Calculated properties

KNbS3 (space group Pm-3m, no. 221) was studied in DFT-LDA, where its volume per atom equals 22 Å3/atom.

Within DFT-LDA, simple cubic phosphorus (at 2.5 gigapascals) is found to have a volume per atom of 14 Å3/atom. Experimentally, P (Cmce) at ambient pressure has a volume of 19.03 Å³/atom (293 K, diffraction).

Within AM05+SOC, FePdNi (space group P-6m2) (remark: doubtful: it includes the strain energy of another functional's geometry) is found to have a relative total energy (C2/m phase taken as zero) of 52.42 meV/atom.

Within r2SCAN meta-GGA, CdPd3 (space group P6_3/mmc, no. 194) is found to have an average DOS within approximately ±0.2 eV of the Fermi level of 0.892 states/eV per atom.

BePRb (space group P6_3/mmc, no. 194) was studied in HSE06 hybrid DFT, where its computed bandgap equals 1.6 eV.

Within HSE06+D3, C30H18 (space group C2/c, no. 15) (at 6 gigapascals) is found to have a volume per atom of 8 Å3/atom. When C30H18 (C2/c) at ambient pressure is measured, the volume is 10.65 Å³/atom (296 K, diffraction).

Within DFT-LDA, CdN2Si (space group P-6m2, no. 187) (at the lattice parameters of ZnSiN2) is found to have an average DOS within approximately ±0.2 eV of the Fermi level of 0.341 states/eV per atom and a mean magnitude of the group velocity on the Fermi surface of 5.826 10⁵ m/s.

GaSe2Y3 (space group C2/c, no. 15) was studied in DFT (PBEsol) (remark: doubtful: it relaxed to a cell whose proportions differ from the given one's by over 8%), where its average DOS within approximately ±0.4 eV of the Fermi level equals 0.347 states/eV per atom and its energy relative to the Immm ordering equals 9.518 meV/atom.

Au3GaLa4 (space group Pmm2, no. 25) was studied in DFT (PBEsol) (remark: without LO-TO splitting), where its maximum zone-center phonon frequency (no LO-TO splitting) equals 147 cm^-1.

AgInSTe (space group R3m, no. 160) was studied in DFT (PBEsol) (remark: without LO-TO splitting), where its maximum zone-center phonon frequency (no LO-TO splitting) equals 221 cm^-1.

BaF6NaNi (space group C2, no. 5) (at the lattice parameters of BaCuNiF6) was studied in HSE06 hybrid DFT, where its computed bandgap equals 3.1 eV.

Bi2Ge2Te5 (space group P1, no. 1) (P1 ordered phase, 56% dissimilar pairs) was studied in r2SCAN meta-GGA, where its energy relative to the Cm ordering equals 0.908 meV/atom.

Within r2SCAN meta-GGA, KGdSeS (space group P2/m) is found to have a computed bandgap of 2.1 eV.

Li2S6Sc2Si (space group Cc, no. 9) was studied in HSE06 hybrid DFT, where its computed minimum direct band gap equals 3.771 eV, its isotropic shear modulus μ (Hill approximation) equals 14.32 GPa, its Young's modulus E in the Hill approximation equals 36.18 GPa, its VRH Poisson's ratio equals 0.264, its aggregate compressional wave velocity V_P equals 4.465 km s⁻¹ and its transverse sound velocity v_t of the polycrystalline aggregate equals 2.530 km s⁻¹.

Fe2Sn2Y (space group I4/mmm, no. 139) (at the lattice parameters of YPd2Sn2) was studied in DFT-LDA, where its total magnetic moment per atom equals 0.9 μ_B/atom.

chalcopyrite copper indium diselenide (space group I-42d, no. 122) (+3.6% [001]/[100] shear strain) was studied in DFT (PBEsol), where its E(ε) − E(0) equals 3.076 meV/atom and its σ_shear equals 1.147 GPa.

NiSiV (space group Pnma, no. 62) (-3% equibiaxial strain in (010)) was studied in PET-OMat-S (machine-learned potential), where its E(ε) − E(0) equals 20.95 meV/atom and its average in-plane stress (tensile positive) equals -9.378 GPa.

YTiZr6 (space group P-6m2) was studied in MACE-MPA-0 (machine-learned potential), where its volume per atom equals 23 Å3/atom.

Au4RhSc5 (space group P4/mmm, no. 123) was studied in SevenNet-l3i5 (machine-learned potential) (remark: without LO-TO splitting), where its maximum zone-center phonon frequency (no LO-TO splitting) equals 241 cm^-1.

arsenic(III) oxide (As2O3) (space group R3m, no. 160) (-3% axial strain along [1-100] at fixed cross-section) was studied in r²SCANh, where its computed bandgap equals 4.4 eV. As measured, unstrained As2O3 (monoclinic, P21/c) has a band gap of 4.0 eV.

karelianite (vanadium(III) oxide) (+3.38% [0001]/[11-20] shear strain) was studied in HSE06 hybrid DFT, where its total magnetic moment per atom equals 0.8 μ_B/atom.

AlCoRuV (space group P4mm, no. 99) (at the lattice parameters of VRuCoGa) was studied in r2SCAN meta-GGA, where its elastic modulus C12 equals 137.7 GPa, its elastic modulus C13 equals 133.3 GPa, its elastic modulus C33 equals 339.3 GPa, its elastic modulus C44 equals 117.5 GPa, its highest spin moment of any atom equals 1.097 Bohr magnetons and its VRH Poisson's ratio equals 0.259.

Within ωB97X, AsSe (space group P21/c) (at 2 GPa) is found to have a computed minimum direct band gap of 6.339 eV.

Ge5Si6Sn3 (space group Cm, no. 8) was studied in PET-MAD-S 1.6 (machine-learned potential), where its volume per atom equals 24 Å3/atom.

Na4O5W (space group I4, no. 79) was studied in SevenNet-l3i5 (machine-learned potential), where its lowest zone-center optical phonon frequency (negative if imaginary) equals 142.0 cm^-1.

Within PET-OMat-S (machine-learned potential), Ti5CoSi2 (space group P-4m2) is found to have a compression modulus of 136 GPa.

CdMg3S3Te (space group R3m, no. 160) was studied in N12, where its Debye characteristic temperature from elastic data equals 264.3 K.

lithium selenide (Li2Se) (space group Pn-3m, no. 224) was studied in r2SCAN meta-GGA, where its average electron effective mass equals 0.37 m_0.

Ag2Pd5Te (space group I4mm, no. 107) (uniaxial strain ε = +1.2% along [001]) was studied in HISS, where its computed bandgap equals 0.0 eV.

C4H9PO4S (space group Pc, no. 7) was studied in SevenNet-l3i5+D3(BJ) (machine-learned potential), where its volume per atom equals 10 Å3/atom.

zinc hexafluorotitanate (ZnTiF6) (space group Fm-3m, no. 225) was studied in r2SCAN meta-GGA (remark: doubtful), where its average electron effective mass equals 7.70 m_0.

Cl6KV (space group F-43m, no. 216) (uniaxial strain ε = +1% along [111]) was studied in DFT (PBEsol), where its E(ε) − E(0) equals 0.028 meV/atom and its uniaxial stress σ (positive in tension) equals 0.113 GPa.